formula; space group; system; theory; result; experimental value
AgIn3Sc4; P4/mmm; -; r²SCAN; heat of formation -0.47 eV atom⁻¹; -
SiC6P2H18Cl4; P21/c; (111) surface; r2SCAN+rVV10; γ_surf 0.15 J/m^2; -
vysotskite (PdS); P42/m; -; HSE06; calculated lowest direct bandgap 1.06 eV; band gap 1.6 eV
BCNiY(001); P4/nmm; NM calculation; r²SCAN; vacuum work function 2.91 eV; -
Cu3Se4Si; I-42m; -; r2SCAN+rVV10; incompressibility 79 GPa; -
lithium ditungstate (Li2W2O7); P-1; -; HSE06; volume per atom 12.4 Å3/atom; volume 12.26 Å³/atom (diffraction)
Nb2N3; Pnma; dilute Cu solute; r²SCAN; "solution energy of Cu relative to its pure element 2.68 eV; solution energy of Cu referenced to its chemical potential at saturation 2.68 eV; Cu solute misfit volume ΔV 8.0 Å3; solution enthalpy difference (at saturation minus from the element) 0.00 eV"; -
Ca7CuO32Zn24; P1; -; B3LYP; "theoretical density 4.71 g/cm3; energy above the convex hull of competing phases 74 meV/atom"; -
GdTl(111); P4/mmm; -; r²SCAN; vacuum work function 3.30 eV; -
O16RuZn7; R-3; -; r²SCAN; volume per atom 9.6 Å3/atom; -
CuGaTi2(211); P4/mmm; -; r²SCAN; γ_surf 1.99 J/m^2; -
HfN4Ti4; I4/m; -; r²SCAN; "elongation of the crystal's equilibrium form 1; flatness of the equilibrium crystal habit 1.02; fractional area of the dominant set of symmetry-equivalent faces on the Wulff polyhedron 66 %; weighted surface energy of the Wulff shape 1.605 J/m^2; 5 nm particle formation energy -1.601 eV atom⁻¹; Wadell sphericity of the Wulff polyhedron 0.81"; -
pyrochlore lutetium titanate; -; ion: Cu, by: interstitial, directions: 1; r2SCAN (on a learned potential's structures, which DFT didn't relax again where its forces were small, with any size correction from that potential's own relaxations); interstitial Cu migration barrier along the lowest-energy path 0.768 eV; -
ScSi3; Cmcm; -; PBEsol; total magnetic moment per atom 0.00 Bohr magnetons per atom; -
Cs(NO3)2; C2/c; -; r²SCAN; incompressibility 12 GPa; -
HfMoNb2(112); Immm; -; r²SCAN; γ_surf 2.23 J/m^2; -